Computed values

Crystal, Space group, System, measured, Method, Remark, Result
FeB, #187, -, "FeB (Pnma): band gap = 0 eV (a metal, no gap)", HSE06 hybrid DFT, -, calculated band gap Eg 0.00 eV
rhombohedral Sb, -, "(10-10) biaxial strain, ε = -1.5%", unstrained Sb (R-3m): volume = 30.14 Å³/atom (diffraction), HSE12s, -, V/N 30.6 Å3/atom
Au2HgSiTe4, #121, -, -, r2SCAN+SOC, -, formation energy -0.07 eV per atom
BaAuIn3, #107, -, -, r2SCAN meta-GGA, without LO-TO splitting, ω_max(Γ) 145 cm-1
CsBeCl3, #36, -, -, MS2, -, electron effective mass m* 0.46 m0
Pt6CuSb, Fm-3m, -, -, r2SCAN+D3(BJ), -, V/N 15.3 Å3/atom
TiCoGe, #189, "(0001) biaxial strain, ε = +2.4%", -, BEEF-vdW, -, V/N 14.1 Å3/atom
ErInCu4, F-43m, -, -, HSE06 hybrid DFT, "doubtful: the run may have ended in a false, metastable or unconverged electronic or spin state", net magnetization 0.15 μB per atom
ilmenite-type ZnSnO3, -, "(0001) biaxial strain, ε = -3%", -, SevenNet-l3i5 (machine-learned potential), -, total energy per atom referenced to zero strain 22.34 meV/atom; mean biaxial stress (tension positive) -10.24 GPa
BaCoSiO6, #149, -, -, DFT (PBEsol), not the ground state, V/N 12.7 Å3/atom
MoS2, #136, -, MoS2 (R3m): volume = 17.73 Å³/atom (diffraction), r2SCAN meta-GGA, -, V/N 18.5 Å3/atom
ordered PbSe0.8Te0.2, #166, P = 2 GPa, -, GFN1-xTB (tight binding), -, V/N 26.2 Å3/atom